Simulation summary

1. Ag3Cu3P2S8 (P1), Hg substituting for Cu (site 2 of 3), 1 in 6: r²SCAN+rVV10 net spin magnetisation per cell 0.936 μB, maximum spin magnetic moment on a single atom 0.203 μB
2. hafnon (HfO4Si), K_Hf center, 1 of 8 replaced: hybrid DFT (HSE06) calculated maximum bandgap in the neighbourhood of the Fermi energy 6.204 eV, calculated E_LUMO − E_HOMO 0.000 eV, net spin magnetisation per cell 3 μB, maximum spin magnetic moment on a single atom 0.249 μB [experiment: undoped HfO4Si (amorphous): band gap = 6.0 eV]
3. Ga3InSe4 (Pmm2), Sb_Se center (site 2 of 4), 1 of 16 replaced: HSE06+D3(BJ) (remark: doubtful) calculated maximum bandgap in the neighbourhood of the Fermi energy 0.983 eV, net spin magnetisation per cell 0.000 μB, maximum spin magnetic moment on a single atom 0.000 μB
4. BaO3Sn2 (C2), neutral Sn_i center, supercell size: 36 atoms, reference: pure elements: PET-MAD-S 1.6 (machine-learned potential) defect formation enthalpy ΔH_f 2.31 eV
5. Al4MgPd5 (P4/mmm): PET-MAD-S 1.6 (machine-learned potential) average volume per atom 14.6 Å³ per atom
6. CuMgO2 (Cmme), Li_Cu center, 1 of 8 replaced: DFT (r2SCAN) length of lattice vector a 5.989 Å, lattice constant b 8.248 Å, cell length c 3.000 Å, average bond length at the dopant site (4 nearest neighbors) 2.086 Å, relative change in mean atomic volume -1.173 %
7. CaY2ZrO6 (R3), Lu substituting for Y (site 2 of 2), 1 in 8: HSE12s calculated maximum bandgap in the neighbourhood of the Fermi energy 6.498 eV, calculated E_LUMO − E_HOMO 6.498 eV
8. GeSn (Cm), neutral Li_i center, 36-atom simulation cell: DFT (r2SCAN) maximum host-atom displacement 0.076 Å
9. BiLa3Sn4 (I4/mcm), Ga_Sn center, 1 of 16 replaced: HSE12s DOS within ~0.4 eV of E_F 0.468 states/eV per atom
10. NbNi3 (R-3m), (0001) surface, 6.4-Å-thick slab: EV93 WF 4.23 eV
11. CuNiP2Sr (I-4m2), (100) surface, 12.0-Å-thick slab: DFT (LDA) DOS within ~0.2 eV of E_F 0.375 states/eV per atom
12. Br12CoSc7 (R-3), Hf_Sc center (next to 5 Br and 1 Co), 7.14% Hf doping: DFT (r2SCAN) net spin magnetisation per cell 1 μB, maximum spin magnetic moment on a single atom 0.449 μB
13. O7Ta2Th (C2/m), N_O center (site 1 of 7), 1 of 28 replaced: DFT-PBEsol substitution energy E_sub 5.09 eV
14. Cs2TaI6 (Fm-3m): DFT (LDA) DOS within ~0.4 eV of E_F 0.744 states/eV per atom
15. In3GaAl4Sb7As (Pm): hybrid DFT (HSE06) crystal density 4.937 g/cc, mean nearest-neighbour (NN) spacing 2.644 Å, length of lattice vector a 7.657 Å, lattice constant b 4.419 Å, cell length c 14.63 Å, angle β between the conventional lattice vectors a and c 100.0 °
16. Al6Co2Ni3Rh (Amm2), neutral Rh_Co center (site 1 of 2), 24-atom simulation cell: DFT-PBEsol DOS within ~0.4 eV of E_F 0.467 states/eV per atom
17. Cr8Rh (I4/mmm), (101) surface, 8.1-Å-thick slab: DFT (r2SCAN) DOS within ~0.2 eV of E_F 1.016 states/eV per atom
18. Au2Sn (I4/mmm), (101) surface, 13.6-Å-thick slab: HSE12s calculated VBM–CBM gap 0.00 eV
19. GeN2Zn (R3m), (11-20) surface, 6.4-Å-thick slab: DFT (r2SCAN) ionization energy 5.72 eV
20. Mg5NiO6 (C2/m), neutral V_O center (site 2 of 2), 36-atom simulation cell: DFT (r2SCAN) mean radial shift ⟨Δr⟩ of the defect's first neighbours (negative if inward) -0.002 Å, maximum host-atom displacement 0.216 Å
21. CdS (Pmmn), (010) surface, 19.1-Å-thick slab: SCAN (remark: doubtful: it includes the strain energy of another functional's geometry) E_surf 0.30 J m-2
22. Ti6CoGa2 (P-62m): hybrid DFT (HSE06) arithmetic mean of the Voigt and Reuss shear moduli 72.55 GPa, Hill-averaged Young's modulus 185.1 GPa, second-order elastic constant C11 221.5 GPa, second-order elastic constant C12 108.0 GPa, second-order elastic constant C13 90.98 GPa, second-order elastic constant C33 216.5 GPa
23. AsCaHZn (R-3m): mBEEF (remark: doubtful: it includes the strain energy of another functional's geometry) ΔH_f -0.74 eV atom⁻¹
24. 1T-S2Ti, ultrathin sheet, 1-layer slab: r²SCAN+D3(BJ) calculated VBM–CBM gap 0.31 eV [experiment: S2Ti (P-3m1): band gap = 1.0 eV (film, 1 layer, ARPES)]